First-principles data

DFT-PBEsol gives the Sb_{Si} defect (site 1 of 2) in LaO₈Si₂Ta (No. 119) (25% Sb doping) (remark: doubtful) a net spin moment of the cell of 0.111 μB and a largest spin moment on one atom of 0.014 μB.
SevenNet-l3i5+D3(BJ) (machine-learned potential) predicts that the neutral V_{O} defect (next to 1 Nb) in NbO₆Pb₂Sc (No. 38) (30-atom supercell, elemental reference states) has a formation energy of 4.71 eV.
rev-vdW-DF2 gives a 2D sheet of Ge₂S₅Sc₂ (No. 164) (2-layer stack) a mean distance to the nearest neighbour of 2.598 Å, a height between the outermost atoms of 27.32 Å and a mean spacing of the layers of 15.16 Å.
Experiment gives S2W (R3m) an ionisation energy of 5.74 eV (film, 1 layer). optB88-vdW predicts that a 2D sheet of 3R-S₂W (No. 160) (2-layer stack) (remark: doubtful) has an ionization potential of 5.42 eV.
WC gives GaAl3Sb4 (Pm) a computed band gap of 0.50 eV.
DFT (LDA) predicts that ordered W₀.₅Mo₀.₅ (No. 65) has a formation energy of 0.00 eV per atom.
DFT (LDA) gives the (11-20) surface of LiZnSb (P63mc) (8.7 Å film) an ionization potential of 4.21 eV.
DFT-PBEsol gives a (110)-oriented slab of Cs (thickness: approx. 8 Å) a work function of 2.05 eV.
DFT-PBE predicts that the P_{Si} defect in beta-CSi (sublattice concentration 1/16) (remark: doubtful: it includes the strain energy of another functional's geometry) has a substitution energy of 1.63 eV.
DFT-r2SCAN gives the (110) surface of SrCaOsH6 (F-43m) (5.2 Å film) a computed band gap of 2.46 eV.
DFT-r2SCAN gives the neutral V_{Y} defect in Be₂NbSi₂Y (No. 164) (24-atom supercell, elemental reference states) a formation energy of 5.05 eV.
DFT-PBE gives a sheet of Mo2S3Te (remark: doubtful) an ionization potential of 5.00 eV.
DFT-r2SCAN predicts that Hf₂O₁₀STe (No. 26) (remark: doubtful: it includes the strain energy of another functional's geometry) has an energy of mixing from HfSO5 and HfTeO5 in the Pnma structure of 40.60 meV/atom.
DFT-r2SCAN gives the neutral Ti_{Ba} defect in Ba₂O₆SnTi (No. 38) (cell size N_atoms = 30) (remark: doubtful: the moment doesn't fit the electron count, so bands are partly filled on this k-mesh) a net spin moment of the cell of 1.669 μB and a largest spin moment on one atom of 0.683 μB.
DFT-r2SCAN predicts that Cu₂Te₂Tl (No. 139) has a density of states within about 0.4 eV of the Fermi level of 0.358 states/eV per atom.
MACE-MPA-0 (machine-learned potential) predicts that CdMgO₆Zn₄ (No. 156) has a formation energy of -1.68 eV per atom.